DFT results

rutile HfO2 (P42/mnm), -1% biaxial strain in the (001) plane; TM; strain energy E$_{s}$ 3.211 meV/atom; avg. in-plane stress (+ = tension) -3.869 GPa
TaRuPtPd (Pmmm); SCAN (remark: doubtful: it includes the strain energy of another functional's geometry); formation energy -0.57 eV per atom
PtCu2Ga (P4/mmm); DFT-HSE06; stiffness matrix element C13 132.3 GPa; stiffness matrix element C33 197.7 GPa; stiffness matrix element C44 65.56 GPa; Poisson's ratio (Voigt–Reuss–Hill average) 0.361; longitudinal sound velocity v$_{l}$ (polycrystalline) 4.339 km s⁻¹; polycrystalline shear wave velocity 2.021 km s⁻¹
Ga$_{2}$BN$_{2}$Sb (Cm); DFT-PBEsol; average distance from the B site to its 3 nearest neighbors 1.552 Å
Zr$_{3}$Co$_{4}$Ge$_{4}$ (Immm), -0.8% biaxial strain in the (001) plane; r2SCAN+rVV10; N(E) within ~0.4 eV of E$_{F}$ 0.658 states/eV per atom; strain energy E$_{s}$ 2.083 meV/atom; avg. in-plane stress (+ = tension) -3.000 GPa
HfGaZn (Imma); PET-OMat-S (machine-learned potential); formation energy -0.35 eV per atom
ZnGeN2 (I-42d); DFT (LDA); cell volume per atom 11.1 A^3/atom [expt.: ZnGeN2 (Pna21): volume = 11.40 Å³/atom (diffraction)]
Sc$_{2}$Pt$_{2}$Ni$_{2}$ZnIn (P-4m2); DFT-PBEsol; cell volume per atom 15.3 A^3/atom
Ga$_{5}$N$_{3}$As$_{2}$ (R3m), +1% biaxial strain in the (10-10) plane; CHGNet 0.3.0 (machine-learned potential); strain energy E$_{s}$ 0.952 meV/atom; avg. in-plane stress (+ = tension) 0.865 GPa
Ga$_{4}$Al$_{3}$As$_{3}$Sb$_{4}$ (R3m); DFT-r2SCAN (remark: without LO-TO splitting); highest phonon wavenumber at q = 0 (without LO–TO splitting) 366 cm^-1
Ta$_{2}$Ni$_{4}$Al$_{3}$Ge$_{3}$ (I4/mmm); DFT-r2SCAN (remark: without LO-TO splitting); highest phonon wavenumber at q = 0 (without LO–TO splitting) 329 cm^-1
Ga$_{4}$NP$_{2}$As (Cm), +2.4% biaxial strain in the (001) plane; DFT-PBEsol (remark: without LO-TO splitting); highest phonon wavenumber at q = 0 (without LO–TO splitting) 541 cm^-1
PdNi$_{2}$Zn$_{3}$ (P4/mmm); rev-vdW-DF2; N(E) within ~0.4 eV of E$_{F}$ 0.369 states/eV per atom
Cu$_{2}$In$_{4}$BiSbTe$_{4}$ (C222); PET-MAD-S 1.6 (machine-learned potential); lowest optical-branch frequency at the BZ center (negative for an imaginary mode) 35.77 cm^-1
Ga2AlSbTe3 (Cm); DFT-PBEsol; cell volume per atom 30.3 A^3/atom
Ag$_{2}$PtF$_{6}$ (R-3), +0.75% shear strain between [1-100] and [0001]; DD-r2SCANH; calculated band gap 6.21 eV
InAl$_{3}$Sb$_{4}$ (Pmm2), +0.8% uniaxial strain along [100]; DFT-PBEsol; lowest optical-branch frequency at the BZ center (negative for an imaginary mode) 43.84 cm^-1
W$_{2}$Au$_{3}$Zn (P4/mmm); optB86b-vdW; cell volume per atom 16.1 A^3/atom
YScB$_{4}$ (Pmma), 2 + 2 superlattice; DFT-PBEsol; B$_{0}$ 184 GPa
Cs$_{6}$AgAu$_{3}$I$_{2}$ (I4mm); DFT-r2SCAN; cell volume per atom 43.3 A^3/atom
CsAgC$_{2}$ (P4/mmm); B3LYP+SOC; cell volume per atom 32.6 A^3/atom
TiZn$_{2}$Sn (P4/mmm); PET-OMAD-S (machine-learned potential); B$_{0}$ 102 GPa
HfCoNiSi$_{3}$ (R3m); DFT-HSE06; B$_{0}$ 171 GPa
RbInO$_{2}$ (R3m); TM; cell volume per atom 15.6 A^3/atom
NbCoNiSi$_{2}$ (F222); HISS (remark: doubtful); cell volume per atom 12.8 A^3/atom
Cd$_{2}$Sn$_{2}$BiAs$_{3}$ (C2); DFT-r2SCAN; cell volume per atom 30.5 A^3/atom
Mo$_{3}$Co$_{2}$Ni (P-6m2); DFT-HSE06 (remark: doubtful); cell volume per atom 13.6 A^3/atom
Sc$_{2}$GeTe (P6$_{3}$/mmc), +2.4% uniaxial strain along [11-20]; DFT (LDA); N(E) within ~0.2 eV of E$_{F}$ 0.218 states/eV per atom
Ru$_{2}$Ni (I4/mmm); DFT-HSE06; Θ$_{D}$ (elastic) 495.8 K
Sc$_{2}$Se (I4/mmm); optB86b-vdW; cell volume per atom 19.2 A^3/atom
SrCaHg2Sn2 (P3m1); DFT-PBEsol; formation energy -0.63 eV per atom
CaVO$_{3}$ (Cmcm); PBEsol+SOC; calculated band gap 0.84 eV